Calculated properties

When RuNiPt₂ in P4/mmm is calculated with GGA-PBEsol (remark: without LO-TO splitting), the ω_max(Γ) is 223 cm⁻¹.
When half-Heusler ZrPdSn is calculated with r²SCAN (remark: without LO-TO splitting), the ω_max(Γ) is 196 cm⁻¹.
We ran GGA-PBEsol on ordered AlP₀.₂As₀.₈ in I-4 (-3% biaxial strain in the (001) plane) (remark: without LO-TO splitting) and found that its ω_max(Γ) is 427 cm⁻¹.
We ran GGA-PBEsol on NiPd2Zn in P4/mmm (remark: without LO-TO splitting) and found that its ω_max(Γ) is 242 cm⁻¹.
We ran r2SCAN+rVV10 on Ca₂N (calcium subnitride) in R-3m (remark: without LO-TO splitting) and found that its ω_max(Γ) is 423 cm⁻¹.
We ran LDA on NaCrSe₂ in R-3m (remark: without LO-TO splitting) and found that its ω_max(Γ) is 267 cm⁻¹.
We ran SevenNet-0 (machine-learned potential) on AlNbO₄ (aluminum orthoniobate) in Imm2 (remark: without LO-TO splitting) and found that its ω_max(Γ) is 930 cm⁻¹.
We ran MACE-MPA-0+D3(BJ) (machine-learned potential) on KScSn2O6 in P4/mmm (remark: without LO-TO splitting) and found that its ω_max(Γ) is 809 cm⁻¹.
We ran PBE+D3(BJ) on ordered Hf₀.₅Ti₀.₅S₂ in P-3m1 (+2.4% uniaxial strain along [0001], other dimensions held) (remark: without LO-TO splitting) and found that its ω_max(Γ) is 357 cm⁻¹.
Experiment gives MnS (Fm-3m) a highest zone-centre phonon of 185 cm⁻¹ (rock salt, infrared reflectance). We ran PET-OMat-S (machine-learned potential) on alpha-MnS in Fm-3m (remark: not the ground state; without LO-TO splitting) and found that its ω_max(Γ) is 259 cm⁻¹.
Experiment gives WSSe (Janus 2H-type monolayer, P3m1) a highest zone-centre phonon of 420 cm⁻¹ (monolayer, 298 K, Raman). When WSSe in P-3m1 (-1.2% uniaxial strain along [1-100]) is calculated with PBE+D3(BJ) (remark: without LO-TO splitting), the ω_max(Γ) is 424 cm⁻¹.
In the lab, InSb (zinc blende, F-43m) shows a highest zone-centre phonon of 180 cm⁻¹ (Raman spectroscopy). When wurtzite indium monoantimonide is calculated with PBEsol+D3(BJ) (remark: without LO-TO splitting), the ω_max(Γ) is 189 cm⁻¹.
When WRu3O8 in Cmmm is calculated with MACE-MPA-0 (machine-learned potential) (remark: without LO-TO splitting), the ω_max(Γ) is 605 cm⁻¹.
We ran GGA-PBEsol on ordered Sc₀.₅Al₀.₅N in P4/mmm (remark: without LO-TO splitting) and found that its ω_max(Γ) is 630 cm⁻¹.
When trirutile magnesium ditantalate (at 4 GPa) is calculated with GGA-PBEsol (remark: without LO-TO splitting), the ω_max(Γ) is 897 cm⁻¹.
When Cd₃Al in P4/mmm is calculated with GGA-PBE (remark: without LO-TO splitting), the ω_max(Γ) is 189 cm⁻¹.
We ran PET-OMat-S (machine-learned potential) on YSc2N3 in C2/m (remark: without LO-TO splitting) and found that its ω_max(Γ) is 619 cm⁻¹.
When BaSb₂O₆ (barium metaantimonate) in P-31m (-1.2% biaxial strain in the (0001) plane) is calculated with r²SCAN (remark: without LO-TO splitting), the ω_max(Γ) is 675 cm⁻¹.
When a nanosheet of HfO₂ (hafnium(IV) oxide) is calculated with PET-MAD-S 1.6 (machine-learned potential) (remark: without LO-TO splitting), the ω_max(Γ) is 564 cm⁻¹.
When Mg₄Sb₂Se in P4/mmm is calculated with PET-OMat-S (machine-learned potential) (remark: without LO-TO splitting), the ω_max(Γ) is 284 cm⁻¹.
Experiment gives As (R-3m) a highest zone-centre phonon of 255.7 cm⁻¹ (single crystal, Raman scattering at room temperature). We ran PBE+D4 on gray As in R-3m (remark: without LO-TO splitting) and found that its ω_max(Γ) is 238 cm⁻¹.
We ran PET-OMAD-S (machine-learned potential) on ordered HgSe₀.₈Te₀.₂ in Imm2 (remark: without LO-TO splitting) and found that its ω_max(Γ) is 172 cm⁻¹.
When TeMoO₆ in P4mm is calculated with MACE-MPA-0 (machine-learned potential) (remark: without LO-TO splitting), the ω_max(Γ) is 851 cm⁻¹.
We ran PET-MAD-S 1.6 (machine-learned potential) on Na6CSe in P-6m2 (remark: without LO-TO splitting) and found that its ω_max(Γ) is 321 cm⁻¹.
We ran GFN1-xTB (tight binding) on ZrSSe in C2/m (-0.75% uniaxial strain along [010]) (remark: doubtful: it relaxed to a cell whose proportions differ from the given one's by over 8%; without LO-TO splitting) and found that its ω_max(Γ) is 277 cm⁻¹.
We ran r²SCAN on ordered Hf₀.₅Zr₀.₅ in P-6m2 (-1.5% biaxial strain in the (0001) plane) (remark: without LO-TO splitting) and found that its ω_max(Γ) is 123 cm⁻¹.
We ran LDA on LiHgP in F-43m (+3% biaxial strain in the (111) plane) (remark: without LO-TO splitting) and found that its ω_max(Γ) is 274 cm⁻¹.
When B11 ZrAg in P4/nmm (-0.5% biaxial strain in the (100) plane) is calculated with EAM (force field) (remark: without LO-TO splitting), the ω_max(Γ) is 192 cm⁻¹.
We ran PET-OMat-S (machine-learned potential) on Ti₃Ni₃Al₂ in Pm (remark: without LO-TO splitting) and found that its ω_max(Γ) is 391 cm⁻¹.
When C15 ThRu₂ is calculated with CHGNet 0.3.0 (machine-learned potential) (remark: without LO-TO splitting), the ω_max(Γ) is 47 cm⁻¹.
When ordered AlAs₀.₅Sb₀.₅ in R3m (+1.5% biaxial strain in the (0001) plane) is calculated with MACE-MPA-0 (machine-learned potential) (remark: without LO-TO splitting), the ω_max(Γ) is 324 cm⁻¹.
We ran MACE-MPA-0 (machine-learned potential) on Er in P63/mmc (remark: not the ground state; without LO-TO splitting) and found that its ω_max(Γ) is 68 cm⁻¹.